## Au1 Ni2 Pd9 in No. 123, at 3 GPa
DFT (r2SCAN) results
net magnetic moment: 0.4 μB/atom

## Rh3Co5 in I-4m2
DFT (PBEsol) results
volume: 12 Å³/atom

## Cd3SbBr3 in Pm
MS-PBEl results
hole mass (harmonic mean over directions): 0.228 m_e

## Ca1 O5 Pb4 in No. 87
B1WC results
calculated band gap: 1.4 eV

## ZnCN2 in R-3m, +1% uniaxial strain along [1-100]
rev-vdW-DF2 results
calculated band gap: 1.9 eV
expt.: unstrained ZnCN2 (I-42d): band gap 4.32 eV (indirect gap)

## Mg1 O6 Sr1 Ta1 Y1 in No. 216, on the lattice of BaMgYTaO6
hybrid DFT (HSE06) results
calculated smallest direct gap: 4.605 eV
hole mass (harmonic mean over directions): 1.094 m_e

## tetrataenite (NiFe)
DFT (PBEsol) results
volume: 11 Å³/atom
expt.: volume 11.49 Å³/atom (diffraction)

## Cu1 Pt1 Rh1 Ti1 in No. 47, at 3 GPa
hybrid DFT (HSE06) results
calculated band gap: 0.0 eV

## N1 Sc2 Ti1 Zn1 in No. 123
MS-B86bl results
density of states within about 0.2 eV of the Fermi level: 0.462 states/eV per atom

## Al1 B2 In1 P4 in No. 121
LAK results
volume: 17 Å³/atom

## Ga1 Sr1 Zn3 in No. 107, -0.75% biaxial strain in the (110) plane
v2-sregTM results
density of states within about 0.2 eV of the Fermi level: 0.445 states/eV per atom

## Cr1 Ge1 V6 in No. 200, at 9 GPa
DFT (r2SCAN) results
lattice constant a: 4.644 Å
density: 7.131 g/cm³
mean distance to the nearest neighbour: 2.336 Å
shortest distance from Cr to its first shell of neighbours: 2.580 Å
longest distance from Cr to its first shell of neighbours: 2.580 Å
change in volume: -3.945 %